Calculated properties

We ran rev-vdW-DF2 in VASP on A15 Mo3Si (Pm-3n) and found that its energy of formation is -0.31 eV/atom. Experimentally, it has a formation enthalpy of -122 kJ/mol (molten-electrolyte EMF).
We ran DFT-r2SCAN on an In atom (bonded to 5 O at 2.09 to 2.24 Å) in amorphous InGaZnO4 (defect-free, quenched sample 1) (remark: such values missed their lab check, which had only other elements; a learned potential made the glass) and found that its quadrupole coupling C_Q of ¹¹⁵In is 318 MHz and its field-gradient asymmetry η is 0.65.
We ran r2SCAN+rVV10 with PBEsol's Born charges and ε∞ on anatase TiO2 with 1 Y for Ti and 1 Cl for O in 16 formula units (lowest arrangement found, stress-free, space group Pm, the ideal anatase cell's axes a ≤ b, single domain at 0 K and fixed strain) (remark: this method missed its lab check; the cell is polar, so this may be a frozen ferroelectric's response) and found that its permittivity between fields of ±1 MV/cm (along b) is 70.7, its polarization induced by 1 MV/cm (along b) is 6.17 μC/cm² and its energy density stored at 1 MV/cm (along b) is 2.94 J/cm³.
When CH₂CHCCH on Co/Si-terminated CoSi₂(110) is calculated with r2SCAN+rVV10//rev-vdW-DF2 (remark: the same calculation in rev-vdW-DF2 missed its lab check), the adsorption energy (negative if bound) is -3.09 eV and the formation energy (against CH4(g) and H2(g)) is 4.54 eV.